DFT results

Crystal; Method; Volume per atom [Å³ per atom]; measured
chalcopyrite CuInTe2; HSE06; 31; volume = 29.33 Å³/atom (diffraction)